First-principles data

1. MoCr$_4$ in I4/m: DFT-r2SCAN quadrupole coupling size (Cr) 3.69 MHz, highest NQR line (Cr) 1.91 MHz
2. Mg$_8$Ir$_2$Sn in Immm: DFT-r2SCAN states at Fermi level with spin-orbit coupling 0.32 per eV per atom
3. Ra2PuN3 in Cmcm: DFT-r2SCAN energy above hull 0.0 meV/atom, cohesive energy 4.31 eV/atom, density 9.12 g/cm³, formation energy with spin-orbit coupling -0.944 eV/atom
4. Sr2MnSbSe5 in Cmc21: r²SCAN+rVV10 states at Fermi level with spin-orbit coupling 0.36 per eV per atom
5. Rb$_2$PaPuSe$_4$ in P2/m: r²SCAN+rVV10 states at Fermi level with spin-orbit coupling 0.64 per eV per atom
6. La$_4$Sn$_5$Ge$_2$ in P2/m: DFT-r2SCAN elastic constant (C44) 44.1 GPa, elastic constant (C55) 21.6 GPa, elastic constant (C66) 40.9 GPa, elastic constant (C15) -2.0 GPa, elastic constant (C25) 2.5 GPa, elastic constant (C35) 3.8 GPa
7. Rb$_2$NaPaSe$_4$ in P2/m: DFT-HSE06 calculated least direct gap 2.40 eV, calculated band gap with spin-orbit coupling 2.07 eV, calculated least direct gap with spin-orbit coupling 2.18 eV
8. Zr$_2$ZnGa$_3$ in Fmmm: DFT-r2SCAN interband ε2 (0.5 eV) 35, interband ε2 (0.75 eV) 27, interband ε2 (1 eV) 24, interband ε2 (1.25 eV) 22, interband ε2 (1.5 eV) 21, interband ε2 (2 eV) 18
9. Zr$_2$ON$_2$ in C2/m: r²SCAN + spin-orbit coupling valence spin splitting 0.00 meV, valence spin splitting coefficient α 0.00 eV Å, conduction spin splitting 0.00 meV, conduction spin splitting coefficient α 0.00 eV Å
10. LaY$_2$Ag$_2$ in Cmcm: DFT-r2SCAN colour CIELAB (L*) 77, colour CIELAB (a*) 3, colour CIELAB (b*) 2, colour CIELAB (C*) 4
11. ScTiZn$_6$ in P$\bar{6}$m2: DFT-r2SCAN resistivity times mean free path along worst axis 19.1 ×10⁻¹⁶ Ω m²
12. Ti6GaSn in Pm-3: DFT-r2SCAN energy of formation -0.32 eV/atom
13. C16H15BrN2S2 in P-1: r²SCAN+rVV10 energy of formation 0.00 eV/atom
14. BaPd$_2$O$_3$ in I4$_1$/amd: DFT-r2SCAN elastic constant (C11) 161 GPa, elastic constant (C12) 46.8 GPa, elastic constant (C13) 90.9 GPa, elastic constant (C33) 246 GPa, elastic constant (C44) 22.6 GPa, elastic constant (C66) 14.5 GPa
15. PtO$_2$ in R$\bar{3}$m: DFT-r2SCAN r2SCAN gap without the coupling 1.70 eV; vs experiment: PtO2 (P-3m1): band gap 1.8 eV (nanostructure, quoted from Jin et al.)
16. Sc$_5$NiIn$_4$ in P4/mmm: DFT-r2SCAN mean Bader charge (Sc) 1.32 e, mean Bader charge (Ni) -1.72 e, mean Bader charge (In) -1.23 e